Within r2SCAN+U, NaTi2O4 [P2/m] is found to have a formation energy per atom of -2.96 eV/atom. Within GGA-PBE, MnPdGe [P-62m] is found to have an average volume per atom of 15.2 A^3/atom. Experimentally, MnPdGe (P-62m) has a volume of 15.17 Å³/atom (diffraction). Be5Al3B4 [P-4m2] was studied in GGA-PBE, where its average volume per atom equals 9.7 A^3/atom. Rb5NaSe3 [Amm2] was studied in G0W0 with the Wannier-Mott model (from r2SCAN) (remark: with the Wannier-Mott model standing in for that equation), where its calculated Eg^opt (G0W0+BSE) equals 3.37 eV. Within r2SCAN+rVV10, K2NiCl6 [P4/mmm] is found to have a formation energy per atom of -1.40 eV/atom. K3VO3S [P21/m] was studied in r²SCAN, where its total magnetic moment per atom equals 0.00 μ_B/atom. LaB3O6 (lanthanum metaborate) [C2/c] was studied in r2SCAN+rVV10, where its shear modulus G equals 58 GPa and its modulus of elasticity equals 152 GPa. Within GGA-PBE, GdTa3O2N4 [Amm2] is found to have a calculated bandgap of 0.00 eV. Na6BiH2Br [P4/mmm] was studied in HSE, where its calculated smallest direct band-gap energy Eg,dir equals 0.80 eV. Within r²SCAN, Cs3FeS3 [P-62m] is found to have a mass density of 3.47 g cm⁻³, a decomposition energy ΔEd (compound minus competing phases) of 100 meV atom⁻¹ and an atomisation energy per atom of 3.33 eV/atom. CuTi2O5 [C2/c] was studied in the learned potential PET-MAD, at its own relaxed structure and not DFT's, where its MLIP-relaxed volume equals 10.40 A^3/atom, its formation energy from a machine learning potential at its own optimized geometries equals -2.593 eV/atom and its ML-potential decomposition energy (negative if stable, all structures relaxed with the same potential) equals 92 meV atom⁻¹. TiNbCu [P4/nmm] was studied in r²SCAN, where its mass density equals 7.33 g cm⁻³, its decomposition energy ΔEd (compound minus competing phases) equals 21 meV atom⁻¹, its atomisation energy per atom equals 5.08 eV/atom and its N(EF) equals 0.88 per eV per atom. Within r²SCAN, YOBr (yttrium oxybromide) [R-3m] is found to have a mass density of 4.74 g cm⁻³ and a decomposition energy ΔEd (compound minus competing phases) of 15 meV atom⁻¹. Within GGA-PBE, Pt3Ga [I4/mcm] is found to have a mass density of 17.71 g cm⁻³, a decomposition energy ΔEd (compound minus competing phases) of 2 meV atom⁻¹, an atomisation energy per atom of 5.25 eV/atom and a N(EF) of 0.58 per eV per atom. Within r²SCAN, Fe3As [P63/mmc] is found to have a largest local moment of 2.78 μ_B, a μ0M of 1.88 T, a magnitude of the spin polarisation of the Fermi-level density of states of 36 % and an energy gain of the FM state over the most stable alternative spin configuration of 58 meV per magnetic atom. Within r2SCAN+D4, C2N2Se3 [Pnma] is found to have a mass density of 3.23 g cm⁻³ and a decomposition energy ΔEd (compound minus competing phases) of 491 meV atom⁻¹.